Computed values

AgFeTiO4 in Imma, no. 74; r2SCAN; largest single-site spin moment (m_max) 4.060 μB
FePtGe2 in P2_1, no. 4, -2.4% biaxial strain in the (001) plane; PBE; largest single-site spin moment (m_max) 1.694 μB; elastic strain energy 7.701 meV/atom; mean in-plane normal stress in the tension-positive convention -3.507 GPa
RbNa7Ni2O6 in C2/m, no. 12; r2SCAN; largest single-site spin moment (m_max) 1.470 μB
EuAgBi in P6_3/mmc, no. 194, +2% biaxial strain in the (0001) plane; PBEsol; largest single-site spin moment (m_max) 6.597 μB; elastic strain energy 7.482 meV/atom; mean in-plane normal stress in the tension-positive convention 2.203 GPa
MgCoO2 in P3m1, no. 156; PBEsol (remark: not the ground state); largest single-site spin moment (m_max) 2.525 μB
Ti2Ta2Ru5Ni in P4mm, no. 99, -3.6% uniaxial strain along [100]; LDA (remark: doubtful: the smearing may have much effect on the result); largest single-site spin moment (m_max) 0.003 μB
Ti3VO8 in Cm, no. 8, -3% biaxial strain in the (001) plane; PBEsol; largest single-site spin moment (m_max) 0.584 μB; elastic strain energy 22.51 meV/atom; mean in-plane normal stress in the tension-positive convention -9.853 GPa
FePO3 in R3m; AM05; largest single-site spin moment (m_max) 3.693 μB
RbCu2FeO3 in Pnma, no. 62; PBE+U; largest single-site spin moment (m_max) 3.650 μB
EuAl2Te4 in P4/nbm, no. 125; PBE+U; largest single-site spin moment (m_max) 6.750 μB
FePb2TaO6 in Fm-3m, no. 225; PBE (remark: not the ground state); largest single-site spin moment (m_max) 4.017 μB; vs observed: FePb2TaO6 (alloy, R3m): ordered moment = 3.08 μB (for Fe, 10 K, neutron powder diffraction)
CaMgCoF6 in P-31c, no. 163; r2SCAN; largest single-site spin moment (m_max) 2.770 μB
Cr3Fe9O16 in Pmm2, no. 25; PBE+U; largest single-site spin moment (m_max) 4.280 μB
Hf3VO8 in C2/m, no. 12; SCAN; largest single-site spin moment (m_max) 0.990 μB
wolframite-type nickel tungsten oxide, -1.2% uniaxial strain along [100]; BLYP; largest single-site spin moment (m_max) 1.551 μB; vs observed: unstrained NiWO4 (P2/c): ordered moment = 2.25 μB (single crystal, for Ni, single-crystal neutron diffraction)
Cs4V2S5 in Cm, no. 8; LDA; largest single-site spin moment (m_max) 2.210 μB
HfZrTi2Se8 in Pmm2, no. 25; PBEsol; largest single-site spin moment (m_max) 0.400 μB
Y2Ag3CrF12 in P3; PBE+U; largest single-site spin moment (m_max) 2.970 μB
CdMnCl4, 2D slab, +3.6% biaxial strain in its plane; PBEsol+U; largest single-site spin moment (m_max) 4.654 μB; elastic strain energy 12.81 meV/atom; average in-plane stress (tensile positive) 1.365 N/m
NaCr3Fe2O8 in R-3m, no. 166; PBE+U; largest single-site spin moment (m_max) 4.190 μB
Ba2LaRuO6 in P-1, no. 2, +1% uniaxial strain along [100]; HSE06@PBE; largest single-site spin moment (m_max) 1.990 μB; vs observed: unstrained Ba2LaRuO6 (P-1): ordered moment = 1.96 μB (powder, for Ru, neutron diffraction)
VHf2S3Se3 in P3m1, no. 156; vdW-DF-cx; largest single-site spin moment (m_max) 1.302 μB
Ni2HfSnO6 in R3, no. 146; RPBE; largest single-site spin moment (m_max) 1.599 μB
spinel cobalt(II) chromite in Fd-3m, no. 227; HSEsol; largest single-site spin moment (m_max) 2.454 μB
LiMnSiO4 in P2_12_12_1, no. 19; PBE+U; largest single-site spin moment (m_max) 3.900 μB
Hf4CoSb2 in I4/mcm; PBE; largest single-site spin moment (m_max) 0.000 μB
NaMnSb in P4/nmm, no. 129, +2% uniaxial strain along [110], other dimensions held; PBEsol; largest single-site spin moment (m_max) 3.635 μB; elastic strain energy 1.805 meV/atom; uniaxial stress (+ tensile, − compressive) 1.188 GPa; vs observed: unstrained NaMnSb (P4/nmm): ordered moment = 4.08 μB (powder, for Mn, 24 K, neutron diffraction)
CoCaCr4O8 in F-43m, no. 216; r2SCAN (remark: not the ground state); largest single-site spin moment (m_max) 2.921 μB
Eu2MgMoO6 in Fm-3m, no. 225; PBE+U; largest single-site spin moment (m_max) 6.710 μB
CuSnO2 in I4mm; PBE+D3(BJ) (remark: doubtful); largest single-site spin moment (m_max) 0.129 μB
HfNbV2O8 in C2/m, spins ferromagnetic; LDA; largest single-site spin moment (m_max) 1.326 μB
Mn2PbNb2O9 in Cmc21; r2SCAN; largest single-site spin moment (m_max) 3.810 μB